Computed values

Ga<sub>7</sub>P<sub>2</sub>As<sub>5</sub> (space group Cm, #8) by M08-HX => calculated maximum gap around the Fermi energy 3.861 eV, calculated occupied-unoccupied gap 3.861 eV
intermetallic YbPb<sub>3</sub>, (111)-oriented film, about 8 Å thick, with Sn for the outermost Pb by GGA-PBEsol (remark: doubtful) => density of states within about 0.2 eV of the Fermi energy 0.771 states/eV per atom
intermetallic YbZnPb, (10-10)-oriented film, about 8 Å thick, with Li for the outermost Zn by HSE06 (remark: doubtful) => density of states within about 0.2 eV of the Fermi energy 0.561 states/eV per atom
triclinic bismuth orthotantalate, niobium replacing bismuth (site 1 of 2), 1 in 4 by r²SCAN (remark: doubtful: differences from other cells or methods may come from unequal k-meshes, smearings or other settings) => largest atomic spin magnetic moment 1.102 Bohr magnetons
BaRh2Ge2 (space group I4/mmm), (101) surface, 3.9 Å film by HSE06 (remark: doubtful: it includes the strain energy of another functional's geometry) => E<sub>surf</sub> 1.23 J/m2
TiHfSe<sub>2</sub>Te<sub>2</sub> (space group P-3m1, #164), neutral tellurium-site vacancy, 54-atom cell by r2SCAN+D3(BJ) => average displacement of first-nearest-neighbor atoms away from the defect site 0.212 Å, maximum host-atom displacement 0.213 Å
BeZnSe2 (space group Pmc21), (010) surface, 19.8 Å film by r2SCAN+D3(BJ) => ionization potential (IP) 5.86 eV
In2AlSb3 (space group Pmmn), (100) surface, 10.0 Å film by HSE06 => work function 4.25 eV
CrTi2NbN4 (space group R3m), neutral N interstitial, 32-atom cell by r2SCAN+rVV10 => density of states within about 0.4 eV of the Fermi energy 0.354 states/eV per atom, spin polarization near E<sub>F</sub> 10.06 %, largest atomic spin magnetic moment 2.343 Bohr magnetons
La2PtPd2 (space group Immm), (100) surface, 12.4 Å film by HSEsol => work function 3.22 eV
Lu<sub>2</sub>Si<sub>2</sub>O<sub>7</sub> (lutetium disilicate) (space group P2<sub>1</sub>/c, #14) by HSE06 => calculated minimum direct band gap 6.672 eV; vs lab value: Lu2Si2O7 (C2/m): optical gap 7.15 eV (10 K, exciton peak in synchrotron VUV luminescence excitation)
intermetallic TiW<sub>2</sub> (space group I4/mmm, #139) by mBEEF => density of states within about 0.4 eV of the Fermi energy 0.963 states/eV per atom
intermetallic VPd (space group Pnma, #62), (110)-oriented surface, 3.9 Å film by GGA-PBEsol => work function 4.51 eV
BaO<sub>6</sub>Br<sub>2</sub> (space group C2/c, #15), (110)-oriented surface, 12.3 Å film by HSEsol => ionization potential (IP) 7.72 eV
intermetallic Co<sub>5</sub>Pd (space group P4/mmm, #123) by PBEsol+DMFT => maximum long-time d-shell magnetic moment in the paramagnetic phase 1.046 Bohr magnetons, max. instantaneous d moment 1.696 Bohr magnetons, quasiparticle mass renormalisation 2.574
barium cobalt tantalum oxide BaCoTaO<sub>5</sub> (space group C2/c, #15) by r²SCAN => total magnetic moment per atom 0.50 μB/atom
intermetallic WNi<sub>2</sub> (space group P6/mmm, #191), (10-10)-oriented surface, 7.0 Å film by PBEsol+SOC => E<sub>surf</sub> 3.01 J/m2
strontium ruthenium osmium oxide SrRuOsO<sub>6</sub> (space group P312, #149), (11-20)-oriented surface, 7.9 Å film by mBEEF (remark: doubtful: it includes the strain energy of another functional's geometry) => E<sub>surf</sub> 0.87 J/m2
theta-TaN (space group P-6m2), Cl substituting for N, 1 in 18 by r²SCAN => cell parameter a 2.959 Å, cell parameter along the c axis 2.907 Å, average of the 6 shortest interatomic distances from the doping site 2.345 Å, ΔV<sub>atom</sub>/V<sub>atom</sub> 2.332 %
MgTbNi (space group Cmcm) by r²SCAN => E<sub>f</sub> -0.25 eV/atom
Mo<sub>2</sub>Ti<sub>2</sub>Se<sub>7</sub>Te (space group Pm, #6) by r2SCAN+rVV10 => E<sub>f</sub> -0.81 eV/atom
intermetallic Ag<sub>5</sub>Cu<sub>2</sub> (space group I4/mmm, #139), (110)-oriented surface, 10.0 Å film by r2SCAN+SOC => work function 4.23 eV
AgInSe<sub>2</sub> (AISe) (space group P3m1, #156) by r²SCAN => density of states within about 0.2 eV of the Fermi energy 0.165 states/eV per atom
GdCd3 (space group P63/mmc), (0001) surface, 4.9 Å film by r²SCAN (remark: doubtful: it includes the strain energy of another functional's geometry) => E<sub>surf</sub> 0.82 J/m2